Calculated properties

At the PBEsol level, LaCuS<sub>2</sub> [R-3m, no. 166] shows an a of 4.385 Å, a lattice parameter c of 20.68 Å, a mass density of 3.855 g/cm3, a mean nearest-neighbour (NN) spacing of 2.292 Å and an average S nearest-neighbor distance of 2.100 Å. Measurements on LaCuS2 (monoclinic, P21/c) find a density of 5.29 g/cm³ (single crystal, directly measured density).

According to r2SCAN, CaPb<sub>2</sub>SnTe<sub>4</sub> [P2/m, no. 10] has an a of 7.929 Å, a b-axis length of 4.567 Å, a lattice parameter c of 7.934 Å, a mass density of 6.640 g/cm3, a mean nearest-neighbour (NN) spacing of 3.218 Å and a conventional-cell β of 109.4 degrees.

At the HSE06 level, Cd2SnSe4 [I-4] shows an a of 5.868 Å, a lattice parameter c of 11.90 Å, a mass density of 5.343 g/cm3, a mean nearest-neighbour (NN) spacing of 2.581 Å and a mean interatomic distance between selenium and its 3 nearest neighbouring atoms of 2.631 Å.

According to HSE06, PbS<sub>2</sub> [Pa-3, no. 205] has an a of 6.937 Å, a mass density of 5.398 g/cm3, a mean nearest-neighbour (NN) spacing of 2.379 Å and a smallest interatomic separation of 2.073 Å.

At the r2SCAN level, Zn2VO4 [Imma] shows an a of 5.915 Å, a b-axis length of 5.964 Å and a lattice parameter c of 8.380 Å.

According to PBEsol, Ti substituting for Ba in BaSi2 [P4332] (1 in 8) has an a of 6.574 Å, an average bond length at the dopant site (8 nearest neighbors) of 3.055 Å and an atomic volume change ΔΩ/Ω<sub>0</sub> of -3.998 %.

At the r2SCAN level, IrCuIn4 [P4/mmm] shows an a of 4.481 Å and a lattice parameter c of 6.316 Å.

According to r2SCAN, Li substituting for Ag in Ca4Ag2ZnGa [R-3m] (1 in 8) has an a of 5.199 Å, a lattice parameter c of 25.59 Å, an average bond length at the dopant site (8 nearest neighbors) of 3.256 Å and an atomic volume change ΔΩ/Ω<sub>0</sub> of 0.913 %.

According to r2SCAN, Fe2CoNi [R3m] has an a of 2.501 Å, a lattice parameter c of 25.07 Å, a mass density of 8.411 g/cm3, a mean nearest-neighbour (NN) spacing of 2.494 Å and a smallest interatomic separation of 2.487 Å.

According to r2SCAN, Ge<sub>Ga</sub> (next to 3 Pd, 2 Pt and 6 Ti) in Ti<sub>2</sub>PtPdGa<sub>2</sub> [P-6m2, no. 187] (1/12 substitution) has an a of 4.382 Å, a lattice parameter c of 5.476 Å, an average bond length at the dopant site (11 nearest neighbors) of 2.756 Å and an atomic volume change ΔΩ/Ω<sub>0</sub> of 0.311 %.

According to r2SCAN, In2Al2P3As [Cm] has an a of 7.012 Å, a b-axis length of 4.049 Å, a lattice parameter c of 13.50 Å, a mass density of 3.973 g/cm3, a mean nearest-neighbour (NN) spacing of 2.443 Å and a mean interatomic distance between arsenic and its 4 nearest neighbouring atoms of 2.532 Å.

According to r2SCAN+D3(BJ), ordered Hf<sub>0.5</sub>Ti<sub>0.5</sub>SSe [C2/m, no. 12] has an a of 13.45 Å, a b-axis length of 3.587 Å and a lattice parameter c of 6.212 Å.

At the r2SCAN level, ordered Cd<sub>0.4</sub>Hg<sub>0.2</sub>Zn<sub>0.4</sub>S [Cm, no. 8] shows an a of 13.28 Å, a b-axis length of 3.995 Å and a lattice parameter c of 9.889 Å.

According to r2SCAN, O substituting for N (site 2 of 2) in Ta2N [P-31m] (1 in 9) has an a of 5.287 Å, a lattice parameter c of 4.949 Å, an average bond length at the dopant site (6 nearest neighbors) of 2.198 Å and an atomic volume change ΔΩ/Ω<sub>0</sub> of 0.227 %.

At the r2SCAN level, LaCoC2 [Cc] shows an a of 5.464 Å, a b-axis length of 5.465 Å, a lattice parameter c of 7.403 Å, a mass density of 6.823 g/cm3, a mean nearest-neighbour (NN) spacing of 1.855 Å and a conventional-cell β of 102.3 degrees.

At the r2SCAN level, Nb<sub>Zr</sub> (next to 4 Hf, 4 Zn and 4 Zr) in HfZr<sub>4</sub>Zn<sub>3</sub> [P4/mmm, no. 123] (1/16 substitution) shows an a of 3.272 Å, a lattice parameter c of 14.49 Å, an average bond length at the dopant site (12 nearest neighbors) of 3.047 Å and an atomic volume change ΔΩ/Ω<sub>0</sub> of -0.925 %.

According to r2SCAN, In<sub>Zn</sub> in Zn<sub>2</sub>SiO<sub>4</sub>-II (1/12 substitution) has an a of 7.084 Å, a lattice parameter c of 6.464 Å, an average bond length at the dopant site (4 nearest neighbors) of 2.131 Å and an atomic volume change ΔΩ/Ω<sub>0</sub> of 2.389 %.

According to r2SCAN, BaRhPtIn<sub>2</sub> [P4/nmm, no. 129] has an a of 4.692 Å, a lattice parameter c of 10.89 Å, a mass density of 9.206 g/cm3, a mean nearest-neighbour (NN) spacing of 2.857 Å and a smallest interatomic separation of 2.668 Å.

At the r2SCAN level, Rb<sub>2</sub>PdF<sub>3</sub>Br [Amm2, no. 38] shows an a of 3.860 Å, a b-axis length of 10.30 Å and a lattice parameter c of 7.948 Å.

According to r2SCAN+D3(BJ), ordered MoS<sub>0.5</sub>Se<sub>0.75</sub>Te<sub>0.75</sub> [P1, no. 1] has an a of 3.351 Å, a b-axis length of 5.772 Å and a lattice parameter c of 13.86 Å.

According to PBEsol, SrAuBiSe<sub>3</sub> [P2<sub>1</sub>/m, no. 11] has an a of 8.218 Å, a b-axis length of 4.064 Å and a lattice parameter c of 9.794 Å.

At the r2SCAN level, Cu<sub>Co</sub> in ZrCoZn<sub>4</sub> [Pmma, no. 51] (25% Cu-doped) shows an a of 6.666 Å, a b-axis length of 4.072 Å, a lattice parameter c of 6.584 Å, an average bond length at the dopant site (7 nearest neighbors) of 2.458 Å and an atomic volume change ΔΩ/Ω<sub>0</sub> of 0.525 %.

At the r2SCAN level, Sc<sub>5</sub>Sn<sub>2</sub>Sb [I4/mcm, no. 140] shows an a of 7.651 Å and a lattice parameter c of 12.78 Å.

At the r2SCAN level, BaIr2B2 [I4/mmm] shows an a of 3.943 Å and a lattice parameter c of 11.45 Å. Measurements on BaIr2B2 (I4/mmm) find a = 3.935 Å.

According to r2SCAN, HfTa<sub>2</sub>N [P4/nmm, no. 129] has an a of 3.288 Å and a lattice parameter c of 11.19 Å.

At the r2SCAN level, Cl<sub>I</sub> in Ba<sub>2</sub>MgS<sub>2</sub>I<sub>2</sub> [I4/mmm, no. 139] (1/18 substitution) shows an a of 5.007 Å, a lattice parameter c of 17.89 Å, an average distance from the dopant site to its nearest neighbor of 2.574 Å and an atomic volume change ΔΩ/Ω<sub>0</sub> of -0.392 %.

At the r2SCAN level, Au<sub>2</sub>Cu<sub>13</sub> [P-1, no. 2] shows an a of 5.759 Å, a b-axis length of 5.820 Å, a lattice parameter c of 6.358 Å, a mass density of 10.94 g/cm3, a mean nearest-neighbour (NN) spacing of 2.512 Å and a smallest interatomic separation of 2.484 Å.

At the r2SCAN level, In<sub>Mo</sub> (site 2 of 2) in Mo<sub>2</sub>Si<sub>5</sub>C<sub>7</sub> [R3m, no. 160] (25% In-doped) shows an a of 3.127 Å, a lattice parameter c of 55.78 Å, an average bond length at the dopant site (4 nearest neighbors) of 2.198 Å and an atomic volume change ΔΩ/Ω<sub>0</sub> of 2.034 %.

At the r2SCAN level, Au2Cu3 [R-3m] shows an a of 4.886 Å and a lattice parameter c of 10.79 Å.

At the HSE06 level, Cd<sub>Ta</sub> in B-Ta<sub>2</sub>O<sub>5</sub> (1/8 substitution) shows an a of 12.95 Å, a b-axis length of 4.946 Å, a lattice parameter c of 5.590 Å, an average bond length at the dopant site (6 nearest neighbors) of 2.263 Å and an atomic volume change ΔΩ/Ω<sub>0</sub> of 3.365 %.

At the r2SCAN level, La<sub>5</sub>Y<sub>3</sub>S<sub>8</sub> [R-3m, no. 166] shows an a of 8.094 Å and a lattice parameter c of 20.16 Å.

At the r2SCAN level, ScHf<sub>2</sub>Zr<sub>3</sub>N<sub>6</sub> [C2/m, no. 12] shows an a of 5.562 Å, a b-axis length of 9.631 Å, a lattice parameter c of 5.590 Å, a mass density of 8.929 g/cm3, a mean nearest-neighbour (NN) spacing of 2.256 Å and a conventional-cell β of 109.3 degrees.